First-principles data

Compound	Space group	Case	Method	Remark	Result	lab value
AlTe2	P-1	-	rev-vdW-DF2	-	shear modulus (Hill average) 11.40 GPa; Young's modulus (Hill average) 28.47 GPa; Poisson's ratio (Hill average) 0.249	-
Mn3Ge	Pm-3m	-	DFT (r2SCAN)	-	net moment 2.31 μB per atom	Mn3Ge (D0_22, I4/mmm): saturation moment per atom 0.23 μB (298 K, composition Mn3.4Ge)
BiTiBaNaO6	F-43m	+1% biaxial strain parallel to (001), zero out-of-plane strain	hybrid DFT (HSE06)	-	energy relative to the unstrained cell 2.751 meV/atom; mean in-plane stress, positive in tension 3.796 GPa	-
Zn4FeSc2Ge2	I4/mmm	spin-restricted	DFT (r2SCAN)	-	volume 16.6 Å³ per atom	-
CuPdPtMn	F-43m	-	AM05	not the ground state	net moment 1.09 μB per atom	-
Mg3IrO6	R-3	-1% biaxial strain in the (0001) plane	DFT (PBEsol)	-	volume 10.7 Å³ per atom	-
Mo3WTa4	Pmmm	-	DFT (r2SCAN)	-	lattice constant a 3.221 Å; lattice constant b 4.560 Å; lattice constant c 9.103 Å; density 14.85 g/cm³; mean distance to the nearest neighbour 2.785 Å	-
ZnHg2Cd3Te6	Cm	-	PBEsol0	-	calculated smallest direct gap 1.375 eV	-
Ti2OF5	Imm2	-	BEEF-vdW	-	net moment 0.12 μB per atom	-
Ti2Al2O7	C2/c	uniaxially strained by +2.25% along [001], zero transverse strain	hybrid DFT (HSE06)	-	calculated band gap 5.20 eV	-
TiCu2Al	Fm-3m	-	EAM (force field)	-	elastic constant C11 58.75 GPa; elastic constant C12 70.89 GPa; elastic constant C44 57.62 GPa	-
BaKI2Br	P4/mmm	under 1.5 GPa pressure	BLYP+D3	-	volume 49.2 Å³ per atom	-
GaV4GeC2	P-6m2	-	MACE-MPA-0 (machine-learned potential)	without LO-TO splitting	top optical phonon 533 cm⁻¹	-
SnGe2SiO8	P-4	-	hybrid DFT (HSE06)	-	onset of strong absorption (10 per μm) 5.678 eV; reflectance at 589 nm 5.855 %; refractive index at 589 nm 1.639; extinction coefficient at 589 nm 0.000; refractive index at 193 nm 1.918; extinction coefficient at 193 nm 0.677	-
Ga3Ag4InSr2	P-4m2	-	DFT (PBEsol)	-	energy of formation -0.33 eV per atom	-
SrSe	Pm-3m	on the lattice of BaSe	DD-RSH-CAM	-	calculated band gap 2.50 eV	unstrained SrSe (Fm-3m): band gap 3.81 eV (single crystal, optical spectra)